{"compound": "WFe4Pt", "space_group": "F-43m", "method": "r2SCAN", "electron occupation of the 5d subshell per tungsten atom": 5.0, "band center ε_5d − EF of occupied W states [eV]": -2.99, "electron occupation of the 3d subshell per iron atom": 6.8, "band center ε_3d − EF of occupied Fe states [eV]": -2.71, "electron occupation of the 5d subshell per platinum atom": 8.9, "band center ε_5d − EF of occupied Pt states [eV]": -4.02}
{"compound": "Ni2 O8 Pa1 Te1", "space_group": "No. 65", "method": "r2SCAN+U", "electron occupation of the 3d subshell per nickel atom": 8.1, "band center ε_3d − EF of occupied Ni states [eV]": -2.80, "electron occupation of the 6d subshell per protactinium atom": 1.5, "band center ε_6d − EF of occupied Pa states [eV]": -3.76, "electron occupation of the 5f subshell per protactinium atom": 1.6, "band center ε_5f − EF of occupied Pa states [eV]": -2.11}
{"compound": "CaPbMn2F8", "space_group": "Cmmm", "method": "r2SCAN+U", "Mn-projected spin moment magnitude from a calculation with spin-orbit coupling [μ_B]": 4.23}
{"compound": "As1 Ca2 Ni1 O6", "space_group": "No. 11", "method": "r2SCAN+U shifted to the HSE06 gap", "refractive index n (λ → ∞)": 2.79, "high-frequency relative permittivity": 7.78, "n at 589 nm": 1.67, "long-wavelength birefringence": 1.116, "birefringence value (Δn) at λ = 589 nm": 0.940, "absorption threshold for vertical transitions at α = 1 μm⁻¹ [eV]": 1.21}
{"compound": "BiZnF6", "space_group": "R-3", "method": "r2SCAN", "shortest Zn–F distance [Å]": 1.99, "shortest Bi–F distance [Å]": 2.15}
{"compound": "Br8 K1 Ti2", "space_group": "No. 2", "method": "HSE06", "largest magnitude of the magnetisation integrated over one Ti-centred atomic sphere [μ_B]": 0.83}
{"compound": "Sn4BiSb", "space_group": "Pmmm", "method": "r2SCAN+rVV10", "mean Bader basin volume V_Bader of Sn [Å3]": 27.7, "mean Bader basin volume V_Bader of Bi [Å3]": 30.6, "mean Bader basin volume V_Bader of Sb [Å3]": 29.2}
{"compound": "Al1 Pt1 Rh1", "space_group": "No. 62", "method": "r2SCAN", "mean Bader basin volume V_Bader of Rh [Å3]": 16.8, "mean Bader basin volume V_Bader of Pt [Å3]": 20.6, "mean Bader basin volume V_Bader of Al [Å3]": 4.7}
{"compound": "Bi1 Ca4 N1 Te1", "space_group": "No. 63", "method": "r2SCAN+rVV10", "electron occupation of the 6s subshell per bismuth atom": 1.8, "Bi 6s-band center vs. VBM (occupied states) [eV]": -10.01, "electron occupation of the 6p subshell per bismuth atom": 5.0, "Bi 6p-band center vs. VBM (occupied states) [eV]": -1.36, "electron occupation of the 2p subshell per nitrogen atom": 4.9, "N 2p-band center vs. VBM (occupied states) [eV]": -1.65}
{"compound": "As1 Se4 Y1", "space_group": "No. 2", "method": "r2SCAN+SOC", "SOC-induced valence-band spin splitting [meV]": 0.00, "valence-band linear Rashba/Dresselhaus spin-splitting coefficient [eV Å]": 0.00, "conduction band spin-splitting energy [meV]": 0.00, "spin-splitting coefficient α for conduction electrons [eV Å]": 0.00}
{"compound": "Zn3Ga2Al2", "space_group": "P-1", "method": "r2SCAN", "bulk modulus B [GPa]": 72}
{"compound": "Y3Ir2CuAl3", "space_group": "P-62m", "method": "r2SCAN", "formation energy [eV/atom]": -0.79}
{"compound": "Ag1 Ca1 Sr1", "space_group": "No. 12", "method": "r2SCAN", "real part ε1 of the complex permittivity for 633 nm light": -9.8, "imaginary part of the relative permittivity at 633 nm": 5.4}
{"compound": "Fe2 Hf1 Si1", "space_group": "No. 63", "method": "r2SCAN", "Fe-projected spin moment magnitude from a calculation with spin-orbit coupling [μ_B]": 2.31}
{"compound": "B4 H4 K2 O9", "space_group": "No. 60", "method": "r2SCAN", "first-order pressure coefficient of the electronic gap [meV/GPa]": 135, "calculated dE_g/d ln V [eV]": -4.12, "calculated dE_g^dir/d ln V [eV]": -4.12, "incompressibility K [GPa]": 30.5}
{"compound": "PdBrF", "space_group": "R-3m", "method": "r2SCAN+rVV10", "hole eff. mass (ab plane) [m₀]": 20, "m*h,∥c [m₀]": 42}
{"compound": "La2 Si1 Zn1", "space_group": "No. 225", "method": "r2SCAN", "volume per atom [Å3/atom]": 25.8}
{"compound": "Mn1 S3 Ti1 Tl1", "space_group": "No. 63", "method": "r2SCAN", "electronic density of states N(EF) with SO coupling [per eV per atom]": 0.28}
{"compound": "C2 Mo5", "space_group": "No. 15", "method": "r2SCAN", "volume per atom [Å3/atom]": 12.9}
{"compound": "bcc Cs", "measured": "volume 111.66 Å³/atom (78 K, diffraction)", "method": "r2SCAN", "volume per atom [Å3/atom]": 123.5}
{"compound": "CuGaCl4", "space_group": "Pna21", "method": "r2SCAN", "shear modulus μ [GPa]": 6.4, "E [GPa]": 15.7, "Poisson ratio (ν)": 0.22, "ρ_calc [g/cc]": 3.00, "incompressibility K [GPa]": 8.8, "A^U": 1.0}
{"compound": "B2 Cr1 Rh5 Sc2", "space_group": "No. 127", "method": "r2SCAN", "(ρλ)_max (worst transport axis) [×10⁻¹⁶ Ω m²]": 45.3}
{"compound": "Co4 Hf3 Sc1", "space_group": "No. 47", "method": "r2SCAN", "Vzz at the Sc nucleus [×10²¹ V/m²]": -0.69, "quadrupole asymmetry parameter for scandium": 0.88, "magnitude of e²qQ/h at the Sc site [MHz]": 3.66, "highest NQR transition frequency for Sc [MHz]": 0.719}
{"compound": "Ca2 Pd5 Sb1 Zn2", "space_group": "No. 127", "method": "r2SCAN", "real part ε1 of the complex permittivity for 633 nm light": -7.0, "imaginary part of the relative permittivity at 633 nm": 18}
{"compound": "ordered Zr0.5Ti0.5B2", "space_group": "No. 191", "method": "r2SCAN", "Vzz at the Zr nucleus [×10²¹ V/m²]": 4.26, "quadrupole asymmetry parameter for zirconium": 0.00, "magnitude of e²qQ/h at the Zr site [MHz]": 18.1, "highest NQR transition frequency for Zr [MHz]": 5.43, "Vzz at the Ti nucleus [×10²¹ V/m²]": 1.66, "quadrupole asymmetry parameter for titanium": 0.00}
{"compound": "As4 Pd3 Sr2 Zn1", "space_group": "No. 115", "method": "r2SCAN", "formation energy [eV/atom]": -0.80}
{"compound": "Cr1 Hf2 Si2", "space_group": "No. 12", "method": "r2SCAN", "shortest Cr–Si distance [Å]": 2.34, "Si–Si nearest-neighbor distance [Å]": 2.37, "shortest Hf–Si distance [Å]": 2.70}
{"compound": "Cr2 Ge4 Mg1 O12", "space_group": "No. 5", "method": "r2SCAN+U", "effective mass of electrons at an angle of 4° to the crystallographic a axis [m₀]": 1.1, "electron effective mass along b [m₀]": 1.6, "electron effective mass at 4° from c* [m₀]": 7.6}
{"compound": "YZr3Rh4", "space_group": "R-3m", "method": "r2SCAN", "ωp [eV]": 3.60, "vF,rms [×10⁵ m/s]": 4.51, "bulk resistivity × electron mean free path [×10⁻¹⁶ Ω m²]": 18.0, "min. plasma freq. [eV]": 3.19, "ħω_p (max) [eV]": 3.79, "ρλ product along the best axis [×10⁻¹⁶ Ω m²]": 16.5}
{"compound": "In1 Rh2 Sc3", "space_group": "No. 123", "method": "r2SCAN", "(ρλ)_max (worst transport axis) [×10⁻¹⁶ Ω m²]": 21.8}
{"compound": "thiospinel Co2MnS4", "method": "r2SCAN", "Vzz at the Co nucleus [×10²¹ V/m²]": -1.83, "quadrupole asymmetry parameter for cobalt": 0.00, "magnitude of e²qQ/h at the Co site [MHz]": 18.6, "highest NQR transition frequency for Co [MHz]": 3.98, "Vzz at the Mn nucleus [×10²¹ V/m²]": 0.00, "Vzz at the S nucleus [×10²¹ V/m²]": -0.86}
{"compound": "Ca1 F4 V1", "space_group": "No. 109", "method": "r2SCAN+U", "CBM effective mass [m₀]": 0.59}